Simulation summary

Measurements on Cl1 In1 O1 (Pmmn) find a density of 4.64 g/cm³. Calculations on Cl1 In1 O1 (Pmmn) with vdW-DF-cx yield a density ρ of 4.58 g/cc and an energy above the lowest-energy combination of other phases of -4 meV/atom. With r2SCAN+rVV10, we obtain for Cs2 Hg1 O2 (I4/mmm) a self-trapping energy for holes of 0.22 eV and a position of the hole polaron level relative to the valence band edge of 0.75 eV. Calculations on F5 O1 Ta1 Tl2 (Cm) with r2SCAN+rVV10 yield a total magnetic moment per atom of 0.00 μB/atom. When Ba1 In2 O4 (monoclinic, P21/c) is measured, the band gap is 2.8 eV (powder, diffuse reflectance). With r²SCAN, we obtain for Ba1 In2 O4 (P2₁/m) a theoretical band gap Eg of 2.81 eV. With r²SCAN, we obtain for Gd1 H1 I1 (P6̄m2) a density ρ of 7.13 g/cc, an energy above the lowest-energy combination of other phases of 257 meV/atom, an atomisation energy per atom of 3.43 eV/atom and a density of states at the Fermi energy of 0.58 per eV per atom. As measured, Br1 Ga1 Te1 (phase not stated) has a density of 4.83 g/cm³. With r2SCAN+D4, we obtain for Br1 Ga1 Te1 (Pnnm) a density ρ of 4.90 g/cc and an energy above the lowest-energy combination of other phases of -48 meV/atom. Calculations on zinc-doped CuGaSe₂ containing 10 mol% CuInSe₂, with a dopant concentration of 10^15.7 cm⁻³, after growth in 10^0 bar of hydrogen at 580 °C, copper share 0.8 and anion share 1 followed by annealing at 350 °C with VASP (PBEsol with hybrid band edges) yield a log₁₀ of the free-hole density nh in cm⁻³ of 17.95, a common logarithm of the compensating charge per cubic centimetre of 20.03 and a dopant chemical potential relative to saturation of -1.04 eV. Calculations on YIr2Si2 (I4/mmm) with r²SCAN yield a density ρ of 10.74 g/cc, an energy above the lowest-energy combination of other phases of -104 meV/atom, an atomisation energy per atom of 6.71 eV/atom and a density of states at the Fermi energy of 0.35 per eV per atom. With r²SCAN, we obtain for Cs2 F6 Sn1 (P3̄m1) a heat of formation of -3.02 eV/atom. With r2SCAN+rVV10, we obtain for KScTe2 (R-3m) a density ρ of 4.41 g/cc, an energy above the lowest-energy combination of other phases of -85 meV/atom and an atomisation energy per atom of 4.02 eV/atom. Calculations on the H₃CO-Si(O)(O)-CH₂-Si-F dimer structure (ε = −1%) with PBE yield a steric and strain contribution to the energy of 0.70 eV per dimer and an ionisation energy I of 3.95 eV. With r2SCAN+rVV10, we obtain for the (001) surface of Hf8P9Se7 (P4mm) a specific surface energy of 0.33 J/m^2. Calculations on PbCuI3 (C2/m) with r2SCAN+rVV10 yield a total magnetic moment per atom of 0.00 μB/atom. Calculations on BP:Be (N_Be = 10^16.3 cm⁻³, T_growth = 1100 °C, anion share = 0.5) with VASP (PBEsol with hybrid band edges) yield a log₁₀ of the free-hole density nh in cm⁻³ of 16.28, a log10 concentration at the solubility limit (at./cm³) of 18.90 and a dopant chemical potential relative to saturation of -1.02 eV. With r2SCAN+rVV10, we obtain for O5 Ti1 U1 (C2/c) a theoretical band gap Eg of 2.14 eV. In experiments on IrSi (Pnma), the density is 13.1 g/cm³. Calculations on MnP-type IrSi with r²SCAN yield a density ρ of 12.95 g/cc, an energy above the lowest-energy combination of other phases of -28 meV/atom, an atomisation energy per atom of 6.63 eV/atom and a density of states at the Fermi energy of 0.35 per eV per atom. Calculations on Bi2 Cl1 O4 Y1 (P4/mmm) with r2SCAN+rVV10 yield a density ρ of 7.66 g/cc, an energy above the lowest-energy combination of other phases of -85 meV/atom and an atomisation energy per atom of 5.07 eV/atom. Experimentally, F2 Mn1 (P42/mnm) has a formation enthalpy of -803 kJ/mol (298 K). Calculations on F2 Mn1 (P3̄m1) with r2SCAN+rVV10 yield a heat of formation of -2.80 eV/atom. With r2SCAN+rVV10, we obtain for F1 N1 Zr1 (P2₁/m) a density ρ of 5.44 g/cc, an energy above the lowest-energy combination of other phases of 23 meV/atom and an atomisation energy per atom of 6.75 eV/atom. Calculations on F4 K1 La1 (P4/mmm) with HSE06 yield a theoretical minimum direct band gap of 9.37 eV. Calculations on B4 Co4 Sc1 (I4₁/acd) with r²SCAN yield a heat of formation of -0.44 eV/atom. With LDA, we obtain for RbSrPd4 (F-43m) a compression modulus of 99 GPa. With r2SCAN, against HSE06's band edges, we obtain for Ca on Y's site in Y2HgO4 (P-3m1) an EA − EV of the dopant of 1.23 eV and a depth ΔE of the deepest defect level from the closer of Ec and Ev of 1.23 eV. Calculations on BeAu2I4 (I41/a) with r2SCAN+rVV10 yield a total magnetic moment per atom of 0.00 μB/atom.